NiCu (Cmmm, orthorhombic) was studied in MACE-MPA-0 (machine-learned potential), where its average volume per atom equals 11 Å^3/atom.

Hf3TiN4 (R-3m) (+0.8% biaxial strain in the (10-10) plane) was studied in DFT (PBE), where its average volume per atom equals 11 Å^3/atom.

α-Pb3V2O8 was studied in PBE+U, where its average volume per atom equals 16 Å^3/atom. In the lab, Pb3V2O8 (R-3m) shows a volume of 16.27 Å³/atom (diffraction).

Within SevenNet-l3i5 (machine-learned potential), CaMnSe3 (I4/m, tetragonal) (+1.5% biaxial strain in the (110) plane) (remark: not the ground state; doubtful) is found to have an average volume per atom of 23 Å^3/atom.

Within DFT (PBEsol), MAX-phase Ti2AlN is found to have an average volume per atom of 13 Å^3/atom.

zinc blende SrO (F-43m, cubic) was studied in rigid-ion Morse (force field), where its average volume per atom equals 23 Å^3/atom. Measurements on SrO (Fm-3m) find a volume of 14.99 Å³/atom (diffraction).

Ta2Nb2V3N7 (C2/m, monoclinic) was studied in PET-OMAD-S (machine-learned potential), where its average volume per atom equals 10 Å^3/atom.

Within DFT (PBEsol), RbKHg2F6 (P4/mmm) is found to have an average volume per atom of 19 Å^3/atom.

Within DFT-LDA, Fe3CoNi8 (P2/m, monoclinic) (+3% biaxial strain in the (010) plane) is found to have an average volume per atom of 10 Å^3/atom.

Within DFT (PBE), MgGeN2 (P3m1, trigonal) is found to have an average volume per atom of 12 Å^3/atom.

SbNbO4 (Cmmm, orthorhombic) (at 4 GPa) was studied in DFT (PBE), where its average volume per atom equals 14 Å^3/atom. In the lab, SbNbO4 (Pna21) at ambient pressure shows a volume of 13.47 Å³/atom (diffraction).

Within DFT (PBEsol), Sr2RuNbO6 (I4/m) (-2% uniaxial strain along [110]) is found to have an average volume per atom of 12 Å^3/atom.

BiSb3S6 (R3m, rhombohedral) was studied in SevenNet-l3i5+D3(BJ) (machine-learned potential), where its average volume per atom equals 24 Å^3/atom.

B4N3P (P-43m, cubic) was studied in DFT (PBEsol), where its average volume per atom equals 7 Å^3/atom.

CsCuCl3 (P6_3/mmc, hexagonal) was studied in PET-OMat-S (machine-learned potential), where its average volume per atom equals 28 Å^3/atom. Measurements on CsCuCl3 (P6122) find a volume of 26.94 Å³/atom (diffraction).

Within PW91, GaAl2Sb2As (Imm2) is found to have an average volume per atom of 28 Å^3/atom.

La2PbHfO6 (R-3, rhombohedral) (at 6 GPa) was studied in DFT (PBEsol), where its average volume per atom equals 15 Å^3/atom.

Pb2ZrSnO6 (Amm2, orthorhombic) (-2.25% biaxial strain in the (100) plane) was studied in DFT (PBEsol), where its average volume per atom equals 14 Å^3/atom.

Within DFT (PBE), CoNi3Si4 (R3) is found to have an average volume per atom of 11 Å^3/atom.

ordered SnS0.6Se1.4 (P3m1, trigonal) (-3% biaxial strain in the (0001) plane) was studied in rev-vdW-DF2, where its average volume per atom equals 24 Å^3/atom.

Sr6CN2Se (P4/mmm, tetragonal) was studied in SevenNet-0 (machine-learned potential), where its average volume per atom equals 26 Å^3/atom.

Within PBE+D3, AlSb (F-43m, cubic) is found to have an average volume per atom of 30 Å^3/atom. Measurements on it find a volume of 28.86 Å³/atom (diffraction).

SnGeSb2Te5 (Cm) (-1% uniaxial strain along [001]) was studied in DFT (PBE), where its average volume per atom equals 33 Å^3/atom.

Within Stillinger-Weber (force field), zinc-blende HgSe (F-43m) is found to have an average volume per atom of 28 Å^3/atom. In the lab, it shows a volume of 28.15 Å³/atom (diffraction).